First-principles data

| formula | space group | system | lab value | functional | remark | result |
|---|---|---|---|---|---|---|
| trigonal ordered AlP0.75As0.25 | P3m1 | - | - | r²SCAN | - | electron effective mass 0.33 electron masses |
| PtCuAl2 | I-4m2 | - | - | GGA-PBEsol | - | elastic constant C13 114.7 GPa; elastic constant C33 266.4 GPa; elastic constant C44 69.61 GPa; Drude plasma energy (mean over directions) 5.985 eV; Drude plasma energy (in the basal plane) 6.601 eV; Drude plasma energy (along c) 4.506 eV |
| In4NSb3 | Pmm2 | - | - | HSE06 | - | formation energy 0.04 eV per atom |
| cubic Ba2InAsO6 | Fm-3m | - | - | LAK | - | computed band gap 0.70 eV |
| trigonal Ir2Ni | P-3m1 | uniaxial [11-20] strain of -1% | - | MACE-MPA-0 (machine-learned potential) | without LO-TO splitting | highest zone-center phonon 223 cm⁻¹ |
| orthorhombic WVSiGe3 | Amm2 | - | - | optB86b-vdW | - | volume 14.7 Å³ per atom |
| monoclinic Sr2Li2HfSe5 | C2/m | - | - | HSE06 | - | shortest distance from Sr to its first shell of neighbours 3.071 Å; longest distance from Sr to its first shell of neighbours 3.347 Å |
| hexagonal IrGe | P63/mmc | - | IrGe (Pnma): formation enthalpy = -66.21 kJ/mol (direct synthesis calorimetry) | GGA-PBEsol | - | formation energy -0.27 eV per atom |
| MgZr3 | I4/mmm | -1.5% biaxial strain in the (001) plane | - | r²SCAN | - | strain normal to the (001) plane 1.237 % |
| cubic Cr3Rh | Pm-3m | - | Cr3Rh (A15, Pm-3n): band gap = 0 eV (a metal, no gap) | HSE06 | - | computed band gap 0.00 eV |
| baddeleyite-type HfO2 | - | at 4 gigapascals | HfO2 (monoclinic, P21/c) at ambient pressure: smallest direct gap = 5.61 eV (powder, 300 K, diffuse reflectance) | GGA-PBEsol | - | computed smallest direct gap 4.150 eV |
| orthorhombic MgPb4S5 | Immm | - | - | PET-MAD-S 1.6 (machine-learned potential) | - | formation energy -0.86 eV per atom |
| Rh3AsP | I212121 | +1.6% biaxial strain in the (100) plane | - | rev-vdW-DF2 | - | density of states within about 0.2 eV of the Fermi level 0.520 states/eV per atom |
| HfZrCdAg | P4mm | - | - | optB86b-vdW | - | volume 20.5 Å³ per atom |
| tetragonal InAl3P2As2 | P-4m2 | uniaxial [110] strain of -1% | - | r²SCAN | - | mean transverse strain 0.341 % |
| Ga2AlBSb4 | P3m1 | -1% biaxial strain in the (0001) plane | - | rev-vdW-DF2 | - | density of states within about 0.2 eV of the Fermi level 0.047 states/eV per atom; energy relative to the unstrained cell 2.027 meV/atom; mean in-plane stress, positive in tension -1.240 GPa |
| CdAl4As4S | R3m | -0.75% biaxial strain in the (0001) plane | - | r²SCAN | - | lattice constant a 3.998 Å; lattice constant c 49.87 Å; density 3.985 g/cm³; mean distance to the nearest neighbour 2.423 Å; shortest distance from Cd to its first shell of neighbours 2.570 Å; longest distance from Cd to its first shell of neighbours 2.581 Å |
| Ba5SrZn2 | I4/mmm | - | - | PET-MAD-S 1.6 (machine-learned potential) | - | formation energy -0.10 eV per atom |
| rhombohedral Ba2SrMn2O8 | R-3m | -0.75% (0001) biaxial strain | - | HSE06 | without LO-TO splitting | highest zone-center phonon 895 cm⁻¹ |
| orthorhombic ordered SrS0.25Se0.75 | Cmmm | keeping the Ba4SSe3 lattice | - | GGA-PBEsol | - | static dielectric constant 19.5 |
| cubic NiS | Fm-3m | - | NiS (R3m): volume = 14.02 Å³/atom (diffraction) | BLYP | - | volume 14.2 Å³ per atom |
| monoclinic LaSc5O9 | Cm | - | - | GGA-PBEsol | - | volume 11.8 Å³ per atom |
| monoclinic Cs3BS2O | Pm | - | - | r²SCAN | - | mean electronic relative permittivity 2.251; long-wavelength refractive index (mean over directions) 1.500 |
| Sc3RhGa2 | P4/mmm | - | - | optB88-vdW | - | density of states within about 0.2 eV of the Fermi level 0.498 states/eV per atom |
| orthorhombic Br3F | Cmc21 | at 6 gigapascals | - | LDA | - | volume 20.1 Å³ per atom |
| cubic LaYInZn | F-43m | - | - | MS2 | - | density of states within about 0.2 eV of the Fermi level 0.830 states/eV per atom; mean Fermi velocity 2.816 10⁵ m/s |
| cubic BaPt4Zn | F-43m | - | - | HSE06 | - | volume 19.0 Å³ per atom |
| orthorhombic TiPtCu2 | Cmcm | - | - | r²SCAN | - | volume 13.5 Å³ per atom |
| cubic BaSc2Mg | Fm-3m | - | - | rev-vdW-DF2 | - | formation energy 0.33 eV per atom |
| monoclinic Au2Al | C2/m | - | Au2Al (γ): formation enthalpy = -104.7 kJ/mol | PET-MAD-S 1.6 (machine-learned potential) | - | formation energy -0.27 eV per atom |
| tetragonal BaZrO3 | I4/mcm | - | BaZrO3 (cubic perovskite, Pm-3m): static permittivity = 43 | r2SCAN+D3(BJ)-ATM | - | static dielectric constant 50.1 |
| Mg4IrAuSn2 | P-6m2 | - | - | r²SCAN | - | volume 20.0 Å³ per atom |